{"compound": "tetragonal calcium diazenide (1 0 0) surface", "space_group": "No. 139", "system": "10.6 Å film", "method": "r²SCAN+D4", "vacuum work function [eV]": 2.51}
{"compound": "InGa2As3", "space_group": "Cm", "system": "Se substituting for As (next to 4 Ga), under +0.8% of biaxial strain in the (10-10) plane ({211} on the underlying cubic axes), 1 in 12", "method": "PBEsol", "lattice constant a [angstrom]": 7.145, "lattice parameter b [angstrom]": 4.137, "length of lattice vector c [angstrom]": 10.17, "average distance from the impurity site to the 4 nearest atoms [angstrom]": 2.596, "volume change per atom [%]": 1.150}
{"compound": "tetragonal V2ZnAl (1 1 0) surface", "space_group": "No. 123", "system": "9.1 Å film", "method": "PBEsol", "calculated band-gap energy [eV]": 0.00}
{"compound": "orthorhombic Ba2Sr2IrRhO8", "space_group": "No. 38", "method": "r²SCAN+rVV10", "remark": "doubtful", "mean atomic volume [Å3/atom]": 14.5}
{"compound": "Ge2S3Se", "system": "Te incorporated on the S sublattice (site 2 of 3) in a sheet, 1 in 18", "method": "PBEsol+D3(BJ)", "remark": "doubtful", "E_vac − E_VBM [eV]": 5.95}
{"compound": "Ta2O5", "system": "(010) film, about 13 Å thick, with S for the outermost O", "method": "PBEsol", "mean nearest-neighbour distance [angstrom]": 2.026, "thickness d from the bottommost to the topmost atom [angstrom]": 12.96, "nearest-neighbor distance between a substituted site and the rest of the film [angstrom]": 2.232}
{"compound": "anhydrite (calcium sulfate)", "space_group": "No. 63", "system": "(0 0 1) face, 10.5 Å film", "method": "PBEsol", "electron affinity [eV]": 1.59}
{"compound": "tetragonal CaBiS2F", "space_group": "No. 129", "system": "2D sheet, 1 layer", "method": "PBE+D3(BJ)", "calculated band-gap energy [eV]": 0.78}
{"compound": "monoclinic RbFeS2 (0 0 1) surface", "space_group": "No. 15", "system": "4.8 Å film", "method": "PBEsol", "mean nearest-neighbour distance [angstrom]": 2.411, "film thickness measured between the outermost atomic centers [angstrom]": 3.532, "minimum interatomic distance [angstrom]": 2.061}
{"compound": "hexagonal tungsten trioxide (11-20) surface", "space_group": "No. 191", "system": "4.9 Å film", "lab value": "WO3 (P6/mmm): band gap = 2.81 eV (nanostructure, UV-vis diffuse reflectance)", "method": "HSEsol", "calculated band-gap energy [eV]": 0.00}
{"compound": "monoclinic tungsten disilicide", "space_group": "No. 5", "method": "PBE", "lattice constant a [angstrom]": 13.84, "lattice parameter b [angstrom]": 7.992, "length of lattice vector c [angstrom]": 8.092}
{"compound": "B2 CoFe (1 1 0) surface", "space_group": "No. 221", "system": "8.0 Å film", "method": "PBEsol", "vacuum work function [eV]": 5.01}
{"compound": "orthorhombic ZrTiSi2 (0 1 0) surface", "space_group": "No. 26", "system": "10.3 Å film", "method": "r²SCAN", "γ_surf [J/m^2]": 2.40}
{"compound": "rhombohedral Sn2GeSi (11-20) surface", "space_group": "No. 160", "system": "8.4 Å film, hydrogen-capped", "method": "LDA", "electron affinity [eV]": 3.94}
{"compound": "rhombohedral Zn2SeTe (11-20) surface", "space_group": "No. 160", "system": "4.1 Å film", "method": "LDA", "electron affinity [eV]": 3.16}
{"compound": "orthorhombic SnGeHf2O8", "space_group": "No. 35", "system": "neutral missing Hf atom (site 2 of 2), 24-atom cell", "method": "PBE", "remark": "doubtful", "calculated largest eigenvalue gap in the neighborhood of the Fermi level [eV]": 1.900}
{"compound": "MgZn4S5", "space_group": "I-4", "system": "(100) surface, 4.3 Å film", "method": "r²SCAN+rVV10", "remark": "doubtful: it includes the strain energy of another functional's geometry", "γ_surf [J/m^2]": 0.95}
{"compound": "K4I3Cl", "space_group": "Pm-3m", "system": "Se substituting for Cl, 1 in 4", "method": "PBE+D3", "M_tot per cell [μ_B]": 1, "maximum local spin moment [μ_B]": 0.856}
{"compound": "tetragonal Zr3GeO8", "space_group": "No. 121", "system": "vanadium incorporated on the Zr sublattice (8-fold site), 1 in 6", "method": "PBEsol", "maximum local spin moment [μ_B]": 1.021}
{"compound": "TaWSe4", "space_group": "Cm", "method": "r²SCAN+rVV10", "remark": "doubtful: it includes the strain energy of another functional's geometry", "formation energy per atom [eV/atom]": -0.74}
{"compound": "hexagonal rhenium diboride", "method": "rSCAN", "N(E) within ~0.4 eV of EF [states/eV per atom]": 0.201}
{"compound": "rock-salt tin telluride", "space_group": "No. 225", "system": "neutral Te antisite on the Sn site, 32-atom cell, Sn-rich", "method": "r²SCAN", "remark": "doubtful", "defect formation energy [eV]": 1.42}
{"compound": "Al2TeSe", "system": "Bi substituting for Se in a sheet, 1 in 12", "method": "HSE06", "remark": "doubtful", "E_vac − E_VBM [eV]": 5.71}
{"compound": "InGaSSe", "space_group": "P3m1", "method": "HSE06@PBE", "calculated minimum direct energy gap [eV]": 1.360}
{"compound": "zinc-blende gallium nitride", "system": "neutral native N interstitial, 32-atom cell", "method": "PBE", "M_tot per cell [μ_B]": 1.074, "maximum local spin moment [μ_B]": 0.359}
{"compound": "tetragonal zirconia (1 0 0) surface", "space_group": "No. 137", "system": "10.9 Å film", "lab value": "bulk ZrO2 (tetragonal, P42/nmc): band gap = 5.8 eV", "method": "HSE06@PBE", "calculated band-gap energy [eV]": 5.48}
{"compound": "orthorhombic PdNiSi2", "space_group": "No. 31", "method": "r²SCAN", "mean atomic volume [Å3/atom]": 13.4}
{"compound": "rock-salt aluminum arsenide", "space_group": "No. 225", "system": "Se incorporated on the As sublattice, 1 in 27", "method": "PBEsol", "remark": "doubtful", "N(E) within ~0.4 eV of EF [states/eV per atom]": 0.314}
{"compound": "tetragonal SrCaTi2O6", "space_group": "No. 121", "system": "Sb incorporated on the Ti sublattice, 1 in 8", "method": "revPBE", "remark": "doubtful: the moment doesn't fit the electron count, so bands are partly filled on this k-mesh", "calculated largest eigenvalue gap in the neighborhood of the Fermi level [eV]": 2.581, "calculated energy of the lowest unoccupied state relative to the highest occupied state [eV]": 0.000}
{"compound": "TaWO4", "space_group": "Cmmm", "system": "(100) surface, 14.0 Å film", "method": "PBE", "N(E) within ~0.2 eV of EF [states/eV per atom]": 0.467}
{"compound": "rhombohedral Al3In", "space_group": "No. 166", "system": "Sn incorporated on the In sublattice, under -1.5% of biaxial strain in the (111) plane, 11.1% Sn", "method": "PBE", "remark": "doubtful: differences from other cells or methods may come from unequal k-meshes, smearings or other settings", "length of lattice vector c [angstrom]": 7.602, "average distance from the impurity site to the 12 nearest atoms [angstrom]": 3.022, "volume change per atom [%]": 1.879}
{"compound": "ferroelectric LiNbO3", "space_group": "R3c", "system": "(11-20) surface, 10.4 Å film", "method": "PBE", "γ_surf [J/m^2]": 0.91}